DFT results

## tantalum pentoxide (Cmmm)
AM05 results
computed band-gap energy: 2.10 eV
measured: Ta2O5 (phase not stated): band gap 4.2 eV (300 K)

## GaAlBN<sub>3</sub> (P3m1), under 8 GPa pressure
GW (G₀W₀@PBEsol) results
computed band-gap energy: 4.18 eV

## Co<sub>3</sub>RuSiGe (Pm)
revPBE results
computed band-gap energy: 0.00 eV

## TiAl2 (Cmmm), +1.5% biaxial strain in the (001) plane
PBEsol results
computed band-gap energy: 0.00 eV

## Ca2AuAlO4 (P4/mmm)
LDA results
computed band-gap energy: 0.00 eV

## HfN (F-43m), +1% biaxial strain in the (110) plane
PBE results
computed band-gap energy: 0.00 eV
measured: unstrained HfN (Fm-3m): band gap 0 eV (a metal, no gap)

## orthorhombic sodium hydroxide, under 6 GPa pressure
HSE06@PBE results
computed band-gap energy: 5.61 eV

## anatase-type zirconia, +2% biaxial (001) strain at constant perpendicular cell length
GW (G₀W₀@PBE) results
computed band-gap energy: 5.41 eV
measured: unstrained ZrO2 (phase not stated): band gap 5.8 eV (indirect)